DFT results

| crystal | symmetry | system | measured | functional | remark | calculated E_g [eV] |
|---|---|---|---|---|---|---|
| HfZrS2Se2 | P2_1/m | freestanding sheet, 2 layers | - | HISS | doubtful: the k-points may have missed a band edge, or a crossing of bands | 1.78 |
| TaNi2Al3 | P4/mmm | (110) surface plane, 4.0 Å film | - | r²SCAN | - | 0.00 |
| SrCa4Au2 | - | (001) surface slab, about 8 Å thick (on the ordered crystal's own axes), with Y for the outermost Ca | - | HSE | - | 0.00 |
| GaAlN2 | Pca2_1 | (100) surface plane, 10.9 Å film | - | GGA-PBEsol | - | 2.18 |
| Na5Cl4Br | C2/m | (110) surface, 3.8 Å film | - | HSE | - | 5.32 |
| MgNi5Te6 | P-31m | - | - | r²SCAN | - | 0.00 |
| diindium pentatelluride | C2/m | freestanding sheet, 3 layers | - | r2SCAN+D3(BJ) | - | 1.05 |
| Zr6NiGe2 | P-62m | - | - | r2SCAN+rVV10 | - | 0.00 |
| TaMn | - | (110) surface slab, about 13 Å thick, with Fe for the outermost Mn | - | HSE12 | - | 0.00 |
| Mg2Pd3Sn | P-3m1 | (10-10) surface, 7.8 Å film | - | HSE | - | 0.00 |
| Co4Cu | I4/m | - | - | GAM | - | 0.00 |
| Zn2OSe | I-42d | (110) surface plane, 5.4 Å film | - | PBEsol+D3(BJ) | - | 1.51 |
| Ru2GeSi | Fm-3m | (110) surface plane, 4.2 Å film | bulk RuSi0.5Ge0.5 (alloy, P213): band gap 0.2 eV (electrical transport) | HSE | - | 0.00 |
| La5AgIn4 | P4/mmm | (110) surface plane, 10.4 Å film | - | HSE12 | - | 0.00 |
| BaIrRhP2 | I-4m2 | (100) surface plane, 7.8 Å film | - | HSE | - | 0.00 |
| Ca4Ag2InGa | R-3m | (11-20) surface plane, 7.8 Å film | - | DFT-LDA | - | 0.00 |